According to vdW-DF, AgCl2Na (space group P4/mmm, #123) has a V/N of 24.0 A^3/atom.
At the HSE06+D3(BJ) level, Hg4SeTe3 (space group P3m1, #156) (on the lattice of Cd4SeTe3) shows a computed energy gap of 0.00 eV.
At the DFT-r2SCAN level, HfVO4 (space group Pc) shows a highest spin moment of any atom of 1.012 μB.
At the MACE-MPA-0 (machine-learned potential) level, tetragonal zirconium oxysulfide (space group P4/nmm, #129) (+3% uniaxial strain along [110]) shows an elastic strain energy of 6.898 meV/atom and a uniaxial stress σ (positive in tension) of 5.095 GPa.
At the PET-OMAD-S (machine-learned potential) level, tungsten diarsenide (WAs2) (space group I4/mmm, #139) shows a lowest optical phonon frequency at Γ (imaginary shown as negative) of 134.9 1/cm.
At the DFT-PBEsol level, thortveitite-type magnesium pyroarsenate shows a V/N of 12.1 A^3/atom. In the lab, it shows a volume of 11.77 Å³/atom (diffraction).
According to PET-OMat-S (machine-learned potential), 15R-silicon carbide (+1% biaxial strain in the (0001) plane) has an elastic strain energy of 3.677 meV/atom and a mean in-plane normal stress in the tension-positive convention of 5.495 GPa.
According to DFT-PBEsol, sodium arsenide (Na3As) (space group Fm-3m, #225) (-0.5% uniaxial strain along [110]) has a V/N of 22.1 A^3/atom. In experiments on unstrained Na3As (P63/mmc), the volume is 25.17 Å³/atom (diffraction).
According to rigid-ion Morse (force field), Ba2O6SnZr (space group Fm-3m, #225) (at 6 GPa) has a V/N of 13.9 A^3/atom.
At the DFT (LDA) level, ThNi2P2 (space group P4/nmm) (+0.75% biaxial strain in the (100) plane) shows an electronic density of states near the Fermi level (within about 0.2 eV) of 0.458 states/eV per atom.
According to LDA (VWN), a two-dimensional (2D) nanosheet of MoNbSe4 (+1.6% biaxial strain in its plane) has an electronic density of states near the Fermi level (within about 0.2 eV) of 0.605 states/eV per atom.
According to DFT-PBE, GeNiRuSi (space group Pm, #6) (-2% biaxial strain in the (001) plane) has an elastic strain energy of 10.85 meV/atom and a mean in-plane normal stress in the tension-positive convention of -6.352 GPa.
At the DFT-HSE06 level, Al3GaO6 (space group R3, #146) (+2.25% shear strain between [1-100] and [11-20]) shows a computed energy gap of 6.36 eV. Measurements on Al3GaO6 (alloy, R-3c) find a band gap of 7.88 eV (film, XPS energy-loss onset).
At the DFT-PBE level, AlO6Sc3 (space group Cm, #8) (on the lattice of Ga3AlO6) shows a computed energy gap of 2.25 eV.
According to DFT (LDA), O2SnZn (space group P4mm, #99) (at 3 GPa) has a V/N of 14.4 A^3/atom.
According to DFT-PBE, Fe3Ge2Ho (space group P6/mmm, #191) (remark: 4f levels left out) has a computed k-mesh bandgap (can be wider than the actual bandgap, values under 0.1 eV given as 0) of 0.00 eV.